- hexagonal AlBe (No. 187): rev-vdW-DF2 average volume per atom 12.8 Å³ per atom
- tetragonal ZnCu2Ni (No. 123), uniaxial strain ε = +0.8% along [110]: CHGNet 0.3.0 (machine-learned potential) energy difference ΔE with respect to the unstrained lattice 0.295 meV/atom, applied uniaxial stress (σ > 0 for tension) 0.951 GPa
- trigonal ScGe2InTe5 (No. 156): r²SCAN (remark: doubtful) DOS near E_F (about ±0.2 eV) 0.091 states/eV per atom
- monoclinic AlGaIn2O6 (No. 8): LDA (remark: doubtful: it includes the strain energy of another functional's geometry) ΔH_f -2.24 eV per atom
- trigonal Sn2GeSeTe2 (No. 164): optB88-vdW Voigt–Reuss–Hill shear modulus 29.74 GPa, Young's modulus (Voigt–Reuss–Hill average) 72.49 GPa, single-crystal elastic constant C11 80.36 GPa, single-crystal elastic constant C12 18.30 GPa, single-crystal elastic constant C13 30.19 GPa
- orthorhombic ordered AlP0.75As0.25 (No. 38), uniaxial strain ε = +2.4% along [010]: r²SCAN static relative permittivity 9.8
- hexagonal Ru2Hf2AsP (No. 174), +1% equibiaxial strain in (0001): SevenNet-0 (machine-learned potential) average volume per atom 15.9 Å³ per atom
- trigonal Te (P3221), -2.25% biaxial strain in the (0001) plane: r2SCAN+rVV10 (remark: without LO-TO splitting) maximum zone-center phonon frequency (no LO-TO splitting) 133 cm^-1 [experiment: unstrained Te (trigonal, P3121): highest zone-centre phonon = 140 cm⁻¹ (300 K, Raman scattering)]
- rhombohedral Na2HCl (No. 166), +1% equibiaxial strain in (10-10), other strain components zero: PET-OMat-S+D3(BJ) (machine-learned potential) lowest zone-center optical phonon frequency (negative if imaginary) 131.7 cm^-1
- hexagonal AlTi6SiC4 (No. 187), uniaxial strain ε = -3% along [11-20]: PBE calculated band gap 0.00 eV
- SnO2 (C2221): SevenNet-0 (machine-learned potential) ΔH_f -1.31 eV per atom [experiment: SnO2 (tetragonal, P42/mnm): formation enthalpy = -580.7 kJ/mol (298 K)]
- rhombohedral NbTaCN (No. 160): MACE-MPA-0 (machine-learned potential) average volume per atom 11.2 Å³ per atom
- orthorhombic Mn2NF2Cl (No. 47): SevenNet-0 (machine-learned potential) (remark: not the ground state) average volume per atom 13.9 Å³ per atom
- C (Fd-3m): r²SCAN (remark: without LO-TO splitting) maximum zone-center phonon frequency (no LO-TO splitting) 1323 cm^-1 [experiment: highest zone-centre phonon = 1332.3 cm⁻¹ (diamond, Raman)]
- rhombohedral Ag2I3 (No. 167): r²SCAN average volume per atom 32.3 Å³ per atom
- trigonal Sn2In4Au3 (No. 164), +2.25% axial strain along [0001] at fixed cross-section: LDA DOS near E_F (about ±0.2 eV) 0.392 states/eV per atom
- monoclinic TaCrN2 (No. 8): PBEsol (remark: not the ground state) magnetic moment per atom 0.43 μ_B/atom
- rhombohedral Hf2CN (No. 166): SevenNet-l3i5 (machine-learned potential) average volume per atom 12.1 Å³ per atom
- orthorhombic AlB3N4 (No. 44), under an applied pressure of 1 GPa: PBE+D3(BJ) calculated band gap 2.28 eV
- FeCoNi (Amm2), -3% biaxial strain in the (001) plane: MACE-MPA-0 (machine-learned potential) average volume per atom 11.0 Å³ per atom
- cubic SnAuMg (No. 216), cell parameters taken from MgCuSn: PBEsol DOS near E_F (about ±0.2 eV) 0.303 states/eV per atom, average Fermi velocity 11.32 10⁵ m/s
- Ga2Hg2SSe3, free-standing 2D crystal: PBEsol ΔH_f -0.15 eV per atom
- InAl2N3 (Cm), -1.2% biaxial strain in the (010) plane: PBE0@PBE calculated band gap 3.66 eV
- cubic WMoNa4O8 (No. 216), uniaxial strain ε = +1.2% along [110]: PBEsol (remark: doubtful) CBM effective mass 7.38 m₀